DFT results

Crystal & Symmetry & Case & Method & Remark & Result & experiment \\
\hline
Mn3Zn2Ga2 & C2/m & (100) surface, 4.5 Å film & HSE & doubtful & spin polarization near E$_F$ -36.11 % & - \\
SnPt2Se6 & - & Pb substituting for Sn in a sheet, 1 in 4 & r²SCAN & - & IP 6.09 eV & - \\
Nb$_2$WTiO$_8$ & Cmmm & (010) slab, 10.3 Å film & PET-MAD-S 1.6 (machine-learned potential) & - & γ$_{surf}$ 1.22 J/m2 & - \\
bismuth indate & Pnma & - & HSE & - & atomic volume 13.7 Å^3/atom & volume = 13.99 Å³/atom (diffraction) \\
TaSb & P2$_1$3 & - & mBEEF & - & N(E) within ~0.4 eV of E$_F$ 0.651 states/eV per atom & - \\
GeScGaTe$_4$ & I-4 & - & HSE & doubtful: the cell and its end members may not have kept one structure & formation energy referenced to the I-4 phases of GeSc$_2$Te$_4$ and GeGa$_2$Te$_4$ 14.76 meV/atom & - \\
Sc$_6$Au$_5$Ga & Cmmm & (010) slab, 7.1 Å film & HSE & doubtful & N(E) within ~0.2 eV of E$_F$ 0.538 states/eV per atom & - \\
diarsenic tritelluride & P-1 & Bi$_{\mathrm{Te}}$ defect (6-fold site), 1 in 21 & rVV10 & - & lattice parameter a 4.155 Å; b-axis length 4.165 Å; c 10.18 Å; mean dopant-site bond length (CN = 6) 3.031 Å; relative variation of the volume per atom -0.054 % & - \\